Calculated properties

formula  symmetry  case  functional  remark  result  experiment
Mn1 Ni1 O6 Ti2  R3, no. 146  +3.38% shear strain between [11-20] and [0001]  HSEsol  -  calculated energy gap 2.56 eV  -
Ba2 Cl1 P1  R-3m, no. 166  -  DFT-PBEsol  -  a-axis length 4.588 Å; c-axis lattice parameter 22.33 Å; mass density 4.174 g cm⁻³; average distance from each atom to its closest neighbor 3.189 Å; d_min(Ba–first shell) 3.137 Å; distance from barium to the furthest atom in its first coordination sphere 3.344 Å  a = 4.631, c = 22.71 Å (diffraction), density 4.01 g/cm³ (anti-α-NaFeO2 type)
C1 Ge1 Si1  Imm2, no. 44  +2% biaxial strain in the (001) plane  DFT-PBEsol  -  DOS within ~0.2 eV of EF 0.055 states/eV per atom; mean in-plane stress (negative in compression) 4.296 GPa  -
Bi1 Cu1 Mg1  P4/nmm, no. 129  -  DFT-PBEsol  -  formation enthalpy -0.08 eV per atom  -
Au1 Pd1  R-3m, no. 166  +3.6% biaxial strain in the (10-10) plane, other dimensions held  DFT-PBEsol  -  average distance from each atom to its closest neighbor 2.846 Å; d_min(Pd–first shell) 2.846 Å; distance from palladium to the furthest atom in its first coordination sphere 2.922 Å  -
layered perovskite Sr2VO4  -  -1.5% biaxial strain in the (110) plane  DFT-r2SCAN  -  DOS within ~0.2 eV of EF 0.284 states/eV per atom; spin polarization near EF 95.16 %; largest single-site spin moment (m_max) 0.985 μB; energy difference ΔE with respect to the unstrained lattice 5.843 meV/atom; mean in-plane stress (negative in compression) -4.539 GPa  -
Ga2AlAs3  P3m1  -  PW91  -  average volume per atom 23.8 Å3/atom  -
Hf1 O6 Pb1 Sr2  Pmm2, no. 25  -  DFT-PBEsol  -  formation enthalpy -2.59 eV per atom  -
ZrMo5N6  C2/m  -  AM05  -  calculated energy gap 0.00 eV  -
Mg3 O8 Zn5  Pm, no. 6  +2% uniaxial strain along [001], other dimensions held  DFT-PBE  -  electron effective mass m* 0.23 m_0  -
Hf1 S1 Se1  -  2D form  DFT-PBE  -  average distance from each atom to its closest neighbor 2.596 Å; vertical distance between the top and bottom atoms 3.014 Å; a-axis length 3.705 Å; Hf-site bond length averaged over the 6 nearest neighbours 2.618 Å  -
CaTi2O5  Pmmn  at 5 GPa  PET-MAD-S 1.6 (machine-learned potential)  -  average volume per atom 11.7 Å3/atom  -
Fe1 Mn2 Pd3  Pmmm, no. 47  -  LAK  not the ground state  calculated energy gap 0.00 eV  -
Hg1 Mg1 S5 Zn3  R3m, no. 160  -  PW91  -  bulk modulus B0 62 GPa  -
Hg2 Sr3  P4/mbm, no. 127  -  DFT-r2SCAN  doubtful  DOS within ~0.2 eV of EF 0.898 states/eV per atom  -
Ge1 N4 Si2  Pm, no. 6  -1% uniaxial strain along [010]  DFT (LDA)  -  distance from silicon to the furthest atom in its first coordination sphere 1.765 Å; mean transverse normal strain 0.211 %  -